Simulation summary

Pb2P2O5 (Immm) by PBEsol -> cell volume per atom 19.7 Å³ per atom
SbSeBr (P63mc) by HSE06+D3 -> bulk modulus B0 19 GPa
Nb2MnFeIr2Al2 (P-4m2), +1.5% biaxial strain in the (001) plane by HISS (remark: doubtful: the cells may be in different spin or electronic states, so their differences needn't come from the stated change) -> net magnetization 0.12 μ_B/atom
FeCo2Ge (P4/mmm), -1.6% biaxial strain in the (001) plane by r2SCAN -> calculated bandgap energy 0.00 eV
Bi2Sb2STe5 (R3m), +1% uniaxial strain along [11-20] by r²SCAN+D3(BJ) -> cell volume per atom 32.2 Å³ per atom
Ba2CoPtN (P4/mmm), at 4 GPa by r2SCAN -> DOS within ~0.4 eV of EF 0.318 states/eV per atom, maximum local spin moment 1.386 μB
AlB5N6 (P3m1), at 6 GPa by PBE0@PBE -> calculated Eg (direct) 6.774 eV
Ta2Se5 (Pmmn), -3% biaxial strain in the (001) plane, other dimensions held by DD-r²SCANH -> calculated Eg (direct) 1.344 eV
HfTiGe2O8 (C2/m) by PBEsol -> bulk modulus B0 226 GPa
La3Cu2 (I4/mmm) by PBEsol -> bulk modulus B0 41 GPa
Cd2ZnS2Se (P3m1), at 4.5 GPa by Stillinger-Weber (force field) -> lowest optical phonon frequency at Γ (imaginary shown as negative) 74.49 1/cm
Ti3Pt2NiSi3 (P3m1), +2% uniaxial strain along [11-20] by B3PW91 -> calculated Eg (direct) 2.220 eV
Ca4N2ClI (R-3m) by BLYP -> formation enthalpy -1.76 eV atom⁻¹
Hf2CAs (P63/mmc), on the lattice of Hf2CSb by vdW-DF-cx -> calculated bandgap energy 0.00 eV
Ti3Pb (Cmcm) by HSE06 -> formation enthalpy -0.09 eV atom⁻¹
CdTaNi2 (P4/mmm) by PBEsol -> C13 104.3 GPa, C33 203.5 GPa, C44 57.36 GPa, VRH Poisson's ratio 0.331, isotropic aggregate VP 4.402 km s⁻¹, polycrystalline shear wave velocity 2.215 km s⁻¹
Ag5Al4 (Immm), +2.4% biaxial strain in the (010) plane by EAM (force field) -> cell volume per atom 17.2 Å³ per atom
SnO2 (Fd-3m) by r2SCAN (remark: doubtful) -> hole effective mass mh* harmonically averaged over directions 3.591 mₑ
Cu2BiScSe4 (Amm2) by PET-OMAD-S (machine-learned potential) -> formation enthalpy -0.55 eV atom⁻¹
KLuO2 (P63/mmc), at 10 GPa by PBEsol -> bulk modulus B0 136 GPa
ZrP2O6H2 (P-3m1) by SevenNet-0+D3(BJ) (machine-learned potential) -> formation enthalpy -2.18 eV atom⁻¹
Zr2WC2 (P4/mbm) by HSE06 -> cell volume per atom 12.8 Å³ per atom
CuSbTe2 (Cmmm) by LDA (remark: doubtful: it includes the strain energy of another functional's geometry) -> formation enthalpy 0.08 eV atom⁻¹
Li2HfBr6 (P-31m) by MACE-MPA-0+D3(BJ) (machine-learned potential) -> lowest optical phonon frequency at Γ (imaginary shown as negative) 69.38 1/cm
MnIr2Sn4 (R-3m) by BEEF-vdW (remark: not the ground state) -> cell volume per atom 20.3 Å³ per atom
Ni8Zn (I4/mmm), -2% uniaxial strain along [110] by PBEsol+DMFT -> long-time d-shell moment in the paramagnet (maximum over sites) 0.270 μB, largest unscreened (instantaneous) d-shell local moment 1.022 μB, m*/m_band 2.124
NiS2 (P-3m1) by LDA (remark: doubtful: it relaxed to a cell whose proportions differ from the given one's by over 8%) -> cell volume per atom 13.9 Å³ per atom; vs experiment: NiS2 (Pa-3): volume 15.24 Å³/atom (135 K, diffraction)
LaRu3Ni2 (P6/mmm) by LAK (remark: doubtful: it includes the strain energy of another functional's geometry) -> formation enthalpy -0.01 eV atom⁻¹
TiTa2W8 (C2/m) by PBEsol -> DOS within ~0.4 eV of EF 0.533 states/eV per atom, isotropic shear modulus μ (Hill approximation) 113.1 GPa, polycrystalline Young's modulus (Hill) 298.8 GPa, VRH Poisson's ratio 0.321, isotropic aggregate VP 4.905 km s⁻¹, polycrystalline shear wave velocity 2.518 km s⁻¹
Ti3Nb3CN5 (P3m1) by r2SCAN -> DOS within ~0.4 eV of EF 0.442 states/eV per atom
MnPtPdCu (F-43m) by AM05 (remark: not the ground state) -> DOS within ~0.2 eV of EF 0.355 states/eV per atom, average Fermi velocity 4.704 10⁵ m/s, spin polarization near the Fermi level 33.65 %, maximum local spin moment 3.698 μB
Sc2Si2O7 (P21/c) by r2SCAN -> ⟨d⟩ from the Sc site to its 6 NNs 2.133 Å